Computed values

formula; symmetry; system; method; remark; atomic volume [Å³/atom]; measured
lithium chromium oxide; C2/m; -0.75% biaxial strain parallel to (001); MACE-MPA-0 (machine-learned potential); doubtful; 9; unstrained LiCrO2 (R-3m): volume 8.76 Å³/atom (diffraction)